First-principles data

At the SCAN level, the (11-20) surface of Pb2SnSeTe2 (P3m1) (6.7 Å film) shows a computed VBM–CBM gap of 0.7 eV.

At the N12 level, the (101) intermetallic RhPt5Pd4 surface (P4/mmm, no. 123) (t_film = 10.9 Å) shows a computed VBM–CBM gap of 0.0 eV.

According to mBJ, YMoN3 (C2/c) has a computed VBM–CBM gap of 2.4 eV.

According to r2SCAN, intermetallic MnAu2Ag6 (P-1, no. 2) has a computed VBM–CBM gap of 0.0 eV.

At the evGW0@r²SCAN level, a sheet of TeSe2 (C2/m) (3 layers) shows a computed VBM–CBM gap of 1.4 eV.

At the HSE06 level, a (010) slab of lead mercury telluride (Pb5HgTe6) (C2/m, no. 12) (t_film = 13.5 Å) shows a computed VBM–CBM gap of 1.3 eV.

At the PBEsol level, the (10-11) surface of AlB2-type MgB2 (P6/mmm) (10.6 Å film) shows a computed VBM–CBM gap of 0.0 eV. When bulk MgB2 (P6/mmm) is measured, the band gap is 0 eV (a metal, no gap).

According to HSEsol, a slab model of the (11-20) surface of intermetallic PdAgSn2 (ca. 10 Å thick, outermost tin exchanged for bismuth) has a computed VBM–CBM gap of 0.0 eV.

According to PBEsol+DMFT, the (110) intermetallic TiCu8 surface (I4/mmm, no. 139) (t_film = 10.9 Å) has a computed VBM–CBM gap of 0.0 eV.

According to HSE06, marcasite FeS2 (Pnnm) has a computed VBM–CBM gap of 2.6 eV.

At the HSEsol level, intermetallic CoCu2 (P-6m2, no. 187) shows a computed VBM–CBM gap of 0.0 eV.

At the PBEsol level, the (100) surface of Ge2C (I-4m2) (3.5 Å film) shows a computed VBM–CBM gap of 0.0 eV.

At the HSE06 level, a (11-20) slab of magnesium lead sulfide (Mg2PbS3) (P-3m1, no. 164) (t_film = 7.6 Å) shows a computed VBM–CBM gap of 2.4 eV.

At the rVV10 level, BiSbTe3 (Pmn21, no. 31) shows a computed VBM–CBM gap of 0.4 eV.

According to WC, Pd (R-3m, no. 166) has a computed VBM–CBM gap of 0.0 eV. As measured, Pd (phase not stated) has a band gap of 0 eV (a metal, no gap).

At the optB86b-vdW level, the (100) surface of In2GaAs2Sb (I-4m2) (10.7 Å film) shows a computed VBM–CBM gap of 0.3 eV.

At the HSE06 level, the (110) CaKClBr2 surface (Cmcm, no. 63) (t_film = 12.1 Å) shows a computed VBM–CBM gap of 5.3 eV.

According to HSE06, a slab model of the (11-20) surface of copper iron antimonide (CuFeSb) (ca. 8 Å thick, outermost copper exchanged for silver) has a computed VBM–CBM gap of 0.0 eV.

At the r²SCAN+SOC level, intermetallic YScInAl (F-43m, no. 216) shows a computed VBM–CBM gap of 0.0 eV.

According to HSE06, the (100) intermetallic FeCo8 surface (I4/mmm, no. 139) (t_film = 11.1 Å) has a computed VBM–CBM gap of 0.0 eV.

At the HSE06+D3(BJ) level, a sheet of Hf3S2SeTe3 (Cm) (2 layers) (remark: doubtful) shows a computed VBM–CBM gap of 0.2 eV.

At the GW (G0W0 from HSE06) level, calcium magnesium germanide (CaMgGe) (P4/nmm, no. 129) shows a computed VBM–CBM gap of 0.6 eV.

According to HISS, the (101) intermetallic SrGa6 surface (P4/nbm, no. 125) (t_film = 7.2 Å) has a computed VBM–CBM gap of 0.0 eV.

According to HSE06, Ba2SrIn2As3P (Cm) has a computed VBM–CBM gap of 0.8 eV.